DFT results

Compound & Space group & System & experiment & Method & Remark & Result \\
\hline
CdZn9 & Amm2 & +1.5% biaxial strain in the (001) plane & - & DFT (PBEsol) & doubtful: the k-mesh, or the interpolation on it, may be too coarse & electronic density of states near the Fermi level (within about 0.2 eV) 0.258 states/eV per atom \\
MoWO5 & I4mm & - & - & DFT-LDA & - & enthalpy of formation -2.18 eV per atom \\
silver & Im-3m & - & - & TPSS & doubtful: it includes the strain energy of another functional's geometry & energy with respect to the hexagonal close-packed structure 27.56 meV/atom \\
tetragonal perovskite PbVO3 & - & - & volume 13.53 Å³/atom (300 K, diffraction) & MACE-MPA-0 (machine-learned potential) & - & average volume per atom 14.9 Å³/atom \\
GeSb2S2Te2 & - & nanosheet, -0.8% biaxial strain in its plane & - & rVV10 & without LO-TO splitting & highest optical phonon frequency at Γ 237 1/cm \\
RbCs3BrICl2 & P4/mmm & - & - & DFT (PBE) & - & computed E_g 4.14 eV \\
hexagonal sodium carbonate & - & +4.5% biaxial strain in the (0001) plane, other dimensions held & - & DFT (PBE) & doubtful & directional harmonic mean hole mass ⟨1/m_h*⟩⁻¹ 2.500 m0 \\
CoNi3GeSi3 & Pm & +1% biaxial strain in the (001) plane & - & MACE-MPA-0 (machine-learned potential) & - & energy relative to the unstrained structure 1.884 meV/atom; average of the two in-plane principal stresses (tension taken as positive) 2.393 GPa \\
Y8O8STe3 & P4/mmm & at 4 GPa & - & DFT (PBEsol) & - & volume change -4.130 % \\
Mg2HgTe3 & Imm2 & - & - & DFT (PBE) & - & average volume per atom 35.2 Å³/atom \\
Li3In & Fm-3m & +1.5% uniaxial strain along [110] & - & DFT (PBE) & - & electronic density of states near the Fermi level (within about 0.2 eV) 0.403 states/eV per atom; avg. Fermi velocity v_F 8.432 10⁵ m/s; energy relative to the unstrained structure 0.360 meV/atom; applied uniaxial stress (σ > 0 for tension) 0.557 GPa \\
InSc5Al2N8 & I-4m2 & - & - & PET-OMat-S (machine-learned potential) & - & stiffness matrix element C44 70.25 GPa; Hill-averaged Poisson ratio 0.334; polycrystalline longitudinal sound velocity 7.534 km/s; transverse sound velocity v_t of the polycrystalline aggregate 3.763 km/s; elastic Debye temperature θ_D 524.7 K \\
D023 hafnium trialuminide & - & at 5 GPa & - & r2SCAN meta-GGA & - & volume change -3.917 % \\
SbB3N4 & Imm2 & - & - & GFN1-xTB (tight binding) & - & average volume per atom 13.4 Å³/atom \\
cubic magnesium stannide & - & - & volume 25.80 Å³/atom (diffraction) & optB88-vdW & - & average volume per atom 26.4 Å³/atom \\
Bi2Te2S & - & nanosheet, +1% biaxial strain in its plane & - & DFT (PBEsol) & - & electron affinity (EA) 4.59 eV \\
Al2Mo & Fm-3m & on the lattice of Al2Cu & - & DFT (PBE) & doubtful & max. atomic spin moment m_s 0.356 Bohr magnetons \\
cubic CaTiO3 & Pm-3m & - & CaTiO3 (β): formation enthalpy -1660.6 kJ/mol (298 K) & SCAN & - & enthalpy of formation -3.46 eV per atom \\
LiPd & P-6m2 & - & - & DFT (PBE) & - & electronic density of states near the Fermi level (within about 0.2 eV) 0.315 states/eV per atom; avg. Fermi velocity v_F 7.440 10⁵ m/s; directionally averaged bare plasma frequency 5.973 eV; in-plane Drude plasma frequency 6.916 eV; c-axis Drude plasma frequency 3.374 eV; orientationally averaged ρλ figure of merit 12.37 10⁻¹⁶ Ω m² \\
HfTiN2 & P-6m2 & - & - & PET-OMAD-S (machine-learned potential) & - & enthalpy of formation -1.86 eV per atom \\
NiFe & Pmmn & +2% biaxial strain in the (001) plane & unstrained NiFe (P4/mmm): volume 11.49 Å³/atom (diffraction) & PET-OMat-S (machine-learned potential) & - & average volume per atom 11.5 Å³/atom \\
Tl3Cu5O4 & C2 & - & - & DFT (PBE) & doubtful: it includes the strain energy of another functional's geometry & enthalpy of formation -0.46 eV per atom \\
cubic SrVO3 & - & - & a = 3.842 Å (powder X-ray diffraction) & DFT (PBE) & - & crystal density 5.390 g cm⁻³; mean distance to the closest neighbouring atom 2.089 Å; lattice parameter a 3.859 Å; mean distance between the vanadium site and the 6 closest atoms 1.930 Å \\
t-lanthanum vanadate & - & +3% biaxial strain in the (100) plane, other dimensions held & unstrained LaVO4 (monoclinic monazite, P21/c): band gap 3.5 eV (powder) & TPSS & - & computed E_g 3.15 eV \\